How well do first-principles methods describe CrB-type VB (Cmcm)?

### Resistivity at 300 K
| source | value | notes |
|---|---|---|
| measured | 35 μΩ cm | CrB type |
| phonons alone in r2SCAN, at 300 K | 10.06 μΩ cm | calculated |
| DFT-PBEsol | 9.089 μΩ cm | calculated |
| DFT (r2SCAN) | 10.06 μΩ cm | calculated |

### Formation energy
| source | value | notes |
|---|---|---|
| measured | -138.49 kJ/mol, or -0.71768 eV/atom | formation enthalpy, 298 K |
| DFT-PBE | -0.858 eV/atom | calculated |
| r2SCAN-L | -0.848 eV/atom | calculated |
| SevenNet-0 (machine-learned potential) | -0.865 eV/atom | calculated |
| RPA@r2SCAN | -0.845 eV/atom | calculated |
| DFT (LDA) | -0.905 eV/atom | calculated |
| DFT (r2SCAN) | -0.917 eV/atom | calculated |
| PET-OMAD-S (machine-learned potential) | -0.905 eV/atom | calculated |
| PET-OMat-S (machine-learned potential) | -0.84 eV/atom | calculated |
| MACE-MPA-0 (machine-learned potential) | -0.82 eV/atom | calculated |
| hybrid DFT (HSE06) | -1.003 eV/atom | calculated |
| PET-MAD-S 1.6 (machine-learned potential) | -0.916 eV/atom | calculated |
| SCAN+rVV10 | -0.891 eV/atom | calculated |
| vdW-DF3-opt2 | -0.872 eV/atom | calculated |
| DFT-PBEsol | -0.906 eV/atom | calculated |

### Volume
| source | value | notes |
|---|---|---|
| measured | 9.43 Å³/atom | diffraction |
| measured | 9.16 Å³/atom | 295 K, diffraction |
| hybrid DFT (HSE06) | 8.805 Å³/atom | calculated |
| DFT (r2SCAN) | 8.97 Å³/atom | calculated |
| r2SCAN+D3(BJ) | 8.83 Å³/atom | calculated |
| SevenNet-0 (machine-learned potential) | 9.102 Å³/atom | calculated |
| DFT-PBE | 9.07 Å³/atom | calculated |
| DFT-PBEsol | 8.852 Å³/atom | calculated |
| DFT (LDA) | 8.661 Å³/atom | calculated |
| rSCAN | 8.98 Å³/atom | calculated |
| HISS | 8.672 Å³/atom | calculated |
| SCAN+rVV10 | 8.911 Å³/atom | calculated |
| MACE-MPA-0 (machine-learned potential) | 9.158 Å³/atom | calculated |
| mBEEF | 8.924 Å³/atom | calculated |
| PET-MAD-S 1.6 (machine-learned potential) | 9.002 Å³/atom | calculated |
| r2SCAN+rVV10 | 8.93 Å³/atom | calculated |